FePO<sub>4</sub> (C2) was studied in r2SCAN, where its max. atomic spin moment m<sub>s</sub> equals 4.088 μB. In experiments on FePO4 (Pnma), the ordered moment is 4.15 μB (for Fe, at 2 K, by neutron diffraction, on a powder).
A sodium substitutional on barium (Na<sub>Ba</sub>) in rhombohedral BaTiO<sub>3</sub> (1 of 9 replaced) was studied in N12, where its max. atomic spin moment m<sub>s</sub> equals 0.044 μB.
Within HSE06, MgCoO<sub>3</sub> (R-3) is found to have a max. atomic spin moment m<sub>s</sub> of 0.982 μB.
The (100) face of K<sub>2</sub>MnI<sub>5</sub> (I4mm) (thickness t = 12.5 Å) was studied in PBEsol, where its max. atomic spin moment m<sub>s</sub> equals 3.817 μB.
An oxygen substitutional on chlorine (O<sub>Cl</sub>) in Ba<sub>2</sub>NCl (R-3m) (x_O = 25%) was studied in optB88-vdW (remark: doubtful: differences from other cells or methods may come from unequal k-meshes, smearings or other settings), where its max. atomic spin moment m<sub>s</sub> equals 0.418 μB.
A neutral tellurium vacancy defect (Vac<sub>Te</sub>) in Na<sub>2</sub>SiTeO<sub>6</sub> (R3) (40-atom supercell) was studied in r2SCAN, where its max. atomic spin moment m<sub>s</sub> equals 0.726 μB.
A film, in (11-20) orientation, of FrCrSe<sub>2</sub> (around 8 Å in thickness, indices relative to the ordered structure's axes) was studied in MGGAC, where its max. atomic spin moment m<sub>s</sub> equals 3.229 μB.
A neutral Al vacancy (next to 1 P and 3 Sb) in InAl3P3Sb (R3m) (32-atom cell) was studied in r2SCAN, where its max. atomic spin moment m<sub>s</sub> equals 0.369 μB.